Computed values

compound  space group  theory  remark  result  experiment
KSc(CO3)2  R-3  HSE06  -  theoretical Eg^dir 5.80 eV  -
orthorhombic perovskite sodium tantalate  Pnma, No. 62  HSE06  -  theoretical Eg^dir 4.21 eV; theoretical energy gap including spin-orbit interaction 4.11 eV  band gap = 4.0 eV (perovskite, approximate)
Gd₃GaO₆  Cmc2₁, No. 36  HSE06  -  theoretical Eg^dir 5.43 eV; theoretical energy gap including spin-orbit interaction 5.26 eV  -
KPt2S3  R-3m  HSE06  -  theoretical Eg^dir 2.12 eV; theoretical energy gap including spin-orbit interaction 2.03 eV  -
ordered MgTe₀.₇₅S₀.₂₅  R3m, No. 160  r²SCAN+rVV10  -  theoretical Eg^dir 2.39 eV  -
hexagonal lithium iodide  -  HSE06  -  theoretical Eg^dir 5.48 eV  LiI (P63mc): optical gap = 6.12 eV (film, exciton spectrum)
rock-salt magnesium oxide  -  HSE06  -  theoretical Eg^dir 6.54 eV  band gap = 7.8 eV (magnesia)
Tl4Si5O12  C2/c  HSE06  -  theoretical Eg^dir 4.16 eV  -
AlGeSe  R-3m, No. 166  HSE06  -  theoretical Eg^dir 1.40 eV; theoretical energy gap including spin-orbit interaction 1.30 eV; mass per unit volume 3.79 g cm⁻³; formation energy ΔEcp relative to the most competing phases 3 meV per atom  -
sodium aluminum hydride  I4₁/a, No. 88  HSE06  -  theoretical Eg^dir 5.97 eV  -
NaTlS₂  Pna2₁, No. 33  r²SCAN+rVV10  -  theoretical Eg^dir 1.52 eV  -
CdSnSbP  Cc  HSEsol  -  theoretical Eg^dir 0.62 eV; theoretical energy gap including spin-orbit interaction 0.54 eV; mass per unit volume 5.53 g cm⁻³; formation energy ΔEcp relative to the most competing phases 21 meV per atom  -
ordered Ga₀.₅Al₀.₅N  Pna2₁, No. 33  HSE06  -  theoretical Eg^dir 4.40 eV; mass per unit volume 4.76 g cm⁻³; formation energy ΔEcp relative to the most competing phases 2 meV per atom  -
BaLa2O4  Pnma  HSE06  -  theoretical Eg^dir 4.66 eV; theoretical energy gap including spin-orbit interaction 4.53 eV; mass per unit volume 6.36 g cm⁻³; formation energy ΔEcp relative to the most competing phases 3 meV per atom  -
Ba₃Ca₂Si₂N₆  C2/c, No. 15  HSE06  -  theoretical Eg^dir 2.81 eV; mass per unit volume 4.72 g cm⁻³; formation energy ΔEcp relative to the most competing phases -30 meV per atom  -
PoO2  Fm-3m  PBE0  -  theoretical Eg^dir 5.02 eV; mass per unit volume 10.03 g cm⁻³; formation energy ΔEcp relative to the most competing phases 101 meV per atom  density = 8.9 g/cm³
Sc₂GeCl₂  R-3m, No. 166  HSE06  -  theoretical Eg^dir 1.00 eV  -
Bi₃AlO₆  Cmc2₁, No. 36  r²SCANh  -  theoretical Eg^dir 4.11 eV; theoretical energy gap including spin-orbit interaction 3.22 eV; mass per unit volume 8.22 g cm⁻³; formation energy ΔEcp relative to the most competing phases 95 meV per atom  -
ordered Mg₀.₂Hg₀.₈Te  I-4, No. 82  HSE06  -  theoretical Eg^dir 0.58 eV; theoretical energy gap including spin-orbit interaction 0.29 eV; mass per unit volume 6.95 g cm⁻³; formation energy ΔEcp relative to the most competing phases 7 meV per atom  -
Ag₂HgO₂  P4₃2₁2, No. 96  HSE06  -  theoretical Eg^dir 1.39 eV  -
Na5Tm4Si4O16F  I-4  HSE06  4f levels left out  theoretical Eg^dir 6.90 eV  -
CdAlAsS  R3m, No. 160  HSE06  -  theoretical Eg^dir 2.10 eV; mass per unit volume 4.28 g cm⁻³; formation energy ΔEcp relative to the most competing phases -25 meV per atom  -
CuZn2AlTe4  I-42m  HSE06  -  theoretical Eg^dir 2.25 eV  -
Hg₂GeSe₄  I-4, No. 82  r²SCAN+rVV10  -  theoretical Eg^dir 0.77 eV  band gap = 1.17 eV (low-temperature tetragonal)